First-principles data

Calculations on Na2GeB3 [No. 166] with HSE yield a theoretical band-gap energy of 1.66 eV. With HSE, we obtain for RbAu2Br7 [No. 15] a theoretical band-gap energy of 1.40 eV. With r²SCAN+rVV10, we obtain for Zr2IBr3 [No. 6] a theoretical band-gap energy of 0.10 eV. With GGA-PBE, we obtain for EuIrGa2 [No. 63] a theoretical band-gap energy of 0.00 eV. With r²SCAN, we obtain for NiCrS2 [No. 160] a theoretical band-gap energy of 0.00 eV. With HSE, we obtain for HfCoGe [No. 62] a theoretical band-gap energy of 0.00 eV. With HSE, we obtain for RhAsSe3 [No. 148] a theoretical band-gap energy of 0.18 eV. With r²SCAN, we obtain for Cu3PdO4 [No. 84] a theoretical band-gap energy of 0.00 eV. Calculations on CsMgF3 [Pm-3m] with HSE yield a theoretical band-gap energy of 9.12 eV. With r²SCAN+rVV10, we obtain for KNaPd2S4 [No. 12] a theoretical band-gap energy of 1.06 eV. Calculations on CsSnSb [No. 186] with HSE yield a theoretical band-gap energy of 0.60 eV. Calculations on As8P8Te4 [P21/c] with r²SCAN yield a theoretical band-gap energy of 1.27 eV. With GGA-PBE, we obtain for CaCuP [No. 194] a theoretical band-gap energy of 0.00 eV. In experiments on CaCuP (hexagonal, planar Cu-P sheets, P63/mmc), the band gap is 0.9 eV (film, optical transmission and reflection). With HSE, we obtain for HgTlSi5As3 [No. 160] a theoretical band-gap energy of 0.35 eV. Calculations on LuTi3(BO3)4 [No. 155] with r²SCAN yield a theoretical band-gap energy of 0.62 eV. With r²SCAN, we obtain for Cs2Hg3Te2O10 [No. 12] a theoretical band-gap energy of 1.15 eV. Calculations on Ba8Mn13Pd3O40 [P-1] with r²SCAN+U yield a theoretical band-gap energy of 1.32 eV. Calculations on Ba2Ti3Mo2O9 [No. 123] (NM calculation) with GGA-PBE yield a theoretical band-gap energy of 0.00 eV. Calculations on Li3BeBrF4 [No. 160] with HSE yield a theoretical band-gap energy of 7.35 eV. With r²SCAN+D4, we obtain for PCl3 (phosphorus trichloride) [No. 2] a theoretical band-gap energy of 3.99 eV. Calculations on SrPa2O6 [No. 71] with an optimally tuned hybrid with spin-orbit coupling yield a theoretical band-gap energy of 4.80 eV. Calculations on VBO4 [R-3] with HSE yield a theoretical band-gap energy of 4.44 eV. Calculations on CuMgI3 [No. 21] with HSE yield a theoretical band-gap energy of 3.51 eV. With r²SCAN, we obtain for K3SbS4 (potassium thioantimonate) [No. 36] a theoretical band-gap energy of 2.70 eV. Calculations on KAu(IO3)4 [No. 1] with DD-r²SCANH with spin-orbit coupling yield a theoretical band-gap energy of 4.55 eV. Calculations on PbCdOCl2 [No. 12] with HSE yield a theoretical band-gap energy of 3.80 eV. With HSE, we obtain for Cs2KTaS4 [No. 198] a theoretical band-gap energy of 4.01 eV. With r²SCAN, we obtain for SrMnTeO6 [No. 149] a theoretical band-gap energy of 2.83 eV. With HSE, we obtain for Hf2TiN4 [No. 227] a theoretical band-gap energy of 1.65 eV. Calculations on Cs2LiScF6 [No. 225] with DD-r²SCANH with spin-orbit coupling yield a theoretical band-gap energy of 12.26 eV. Calculations on MnFeO3 [No. 5] with r²SCAN+U yield a theoretical band-gap energy of 1.32 eV. Calculations on AgTaXe2I6 [No. 225] with HSE yield a theoretical band-gap energy of 1.85 eV.